Simulation summary

With GW (G0W0 from PBEsol), we obtain for the (101) Rb2TeBr4I2 surface in I4/m (12.7 Å thick layer) a theoretical smallest direct gap of 3.848 eV. In the lab, bulk MgTiO3 (geikielite, R-3) shows a band gap of 3.7 eV. With HSE06 hybrid DFT, we obtain for the (10-11) ilmenite MgTiO3 surface (4.2 Å thick layer) a theoretical smallest direct gap of 5.228 eV. Calculations on the (110) ordered In0.5Al0.5Bi surface in I-42d (7.0 Å thick layer) with vdW-DF3-opt1 (remark: doubtful: the gap is so narrow that the bands may be crossed or inverted) yield a theoretical smallest direct gap of 0.377 eV. In the lab, bulk NaAsS2 (P21/c) shows a band gap of 2.23 eV. With rev-vdW-DF2, we obtain for the (001) surface of NaAsS2 in C2/c (5.5 Å film) a theoretical smallest direct gap of 1.312 eV. Calculations on TlF3 in Pnma with HSE06 hybrid DFT yield a theoretical smallest direct gap of 3.267 eV. Calculations on the (100) MgZn2Se3 surface in I-4m2 (6.1 Å thick layer) with HSE03 yield a theoretical smallest direct gap of 2.847 eV. Calculations on the (110) chalcopyrite CuBSe2 surface (3.7 Å thick layer) with HSE06 hybrid DFT yield a theoretical smallest direct gap of 2.983 eV. Calculations on PbTe2 in Pnnm with HISS+SOC (remark: doubtful: the gap is so narrow that the bands may be crossed or inverted) yield a theoretical smallest direct gap of 0.133 eV.